compound & symmetry & case & method & remark & result & experimental value \\
\hline
PbBi2O6 & P-31m & - & HLE17 & - & effective mass of electrons 0.43 m₀ & - \\
C16H22O8 & P-1 & at 1 GPa & r2SCAN+D3(BJ) & - & volume per atom 8 Å^3/atom & C16H22O8 (P-1) at ambient pressure: volume 9.77 Å³/atom (293 K, diffraction) \\
Sr$_2$Pt$_3$AuSn$_4$ & P$\bar{4}$m2 & - & SOGGA & - & formation enthalpy -0.7 eV/atom & - \\
KFeO$_6$Cl & P312 & under 5 GPa & SCAN+rVV10 & - & maximum site-projected spin moment 1.620 μ_B & - \\
hexagonal tungsten carbide & P$\bar{6}$m2 & - & r²SCAN & - & calculated E$_g$ 0.0 eV & band gap 0 eV (a metal, no gap) \\
AgCu$_5$ & P$\bar{6}$2m & - & MS2 & doubtful: it includes the strain energy of another functional's geometry & formation enthalpy 0.1 eV/atom & - \\
KHgF$_3$ & Pm$\bar{3}$m & - & PBEsol+D3 & - & calculated E$_g$ 0.7 eV & - \\
In4AlAs5 & Cm & - & HSE06 & - & a-axis length 14.10 Å; unit-cell parameter b 4.253 Å; lattice constant c 10.41 Å; crystal density 5.259 g/cc; ⟨d$_{NN}$⟩ 2.567 Å; β angle of the conventional unit cell 119.5 degrees & - \\
TaMn$_2$S$_6$ & C2/m & ferromagnetic order & r2SCAN+D3(BJ) & - & a-axis length 12.99 Å; unit-cell parameter b 3.347 Å; lattice constant c 8.058 Å; crystal density 4.826 g/cc; ⟨d$_{NN}$⟩ 2.344 Å; β angle of the conventional unit cell 108.3 degrees & - \\
lead zirconate & Amm2 & - & PBEsol & - & median of the energy distribution of optical transitions 6.179 eV & - \\
LiTiPb2O6 & R3 & - & BLYP & - & DOS within ~0.2 eV of E$_F$ 0.296 states/eV per atom & - \\
AgTlO$_2$ & R$\bar{3}$m & - & SevenNet-0 (machine-learned potential) & - & lowest q = 0 optical phonon frequency ν$_{opt}$ (minus sign if imaginary) 60.72 cm^-1 & - \\
TiMo$_4$Al & C2/m & -1.5% uniaxial strain parallel to [001] & EAM (force field) & - & elastic strain energy 2.501 meV/atom; stress along the uniaxial loading direction (positive for tension) -3.297 GPa & - \\
Ce$_5$P$_4$S & Immm & - & PBEsol+U+SOC & - & DOS within ~0.2 eV of E$_F$ 3.205 states/eV per atom; maximum site-projected spin moment 0.376 μ_B; maximum absolute local orbital moment 0.414 μ_B & - \\
Ga$_3$Al$_2$N$_2$P$_3$ & Cm & - & r²SCAN & - & effective mass of electrons 0.18 m₀ & - \\
Pb$_5$SnSe$_6$ & P$\bar{3}$m1 & under biaxial strain of +3% in the (11$\bar{2}$0) plane & PBEsol & - & elastic strain energy 14.64 meV/atom; direction-averaged in-plane stress σ$_{ip}$ (positive for tension) 2.703 GPa & - \\
Sr$_4$In$_2$Zn$_6$Sn$_3$Ge$_5$ & Fmm2 & - & PET-MAD-S 1.6 (machine-learned potential) & - & bulk modulus B$_0$ 53 GPa & - \\
CrPd$_2$Au$_6$ & C2/m & - & MACE-MPA-0 (machine-learned potential) & - & polycrystalline shear modulus in the Voigt-Reuss-Hill approximation 35.80 GPa; polycrystalline Young's modulus (Hill) 98.97 GPa; Poisson's ratio ν$_H$ in the Hill approximation 0.382; polycrystalline longitudinal elastic wave velocity v$_l$ 3.471 km s⁻¹; S-wave velocity of the polycrystalline material 1.517 km s⁻¹; θ$_D$ from elastic constants 197.7 K & - \\
LiSc$_2$OsO$_6$ & P2$_1$/c & under biaxial strain of +1% in the (001) plane & r²SCAN & - & net spin moment 0.3 μB per atom & - \\
B5PAs3Sb & R3m & +0.5% biaxial strain in the (0001) plane & r2SCAN+D3(BJ) & - & hole conductivity effective mass (directional harmonic mean) 0.274 m₀ & - \\
CaCu4SbAs & Cmmm & at 3 GPa & PBEsol & - & volume per atom 16 Å^3/atom & - \\
Lu$_2$InSi$_2$ & Immm & - & PBEsol & - & DOS within ~0.2 eV of E$_F$ 0.429 states/eV per atom & - \\
ordered Ge$_{0.2}$Si$_{0.8}$C & Cm & - & TPSS & - & calculated E$_g$ 1.3 eV & - \\
HfAuMn & I4mm & on the lattice of HfPdMn & PBEsol+DMFT & - & calculated E$_g$ 0.0 eV & - \\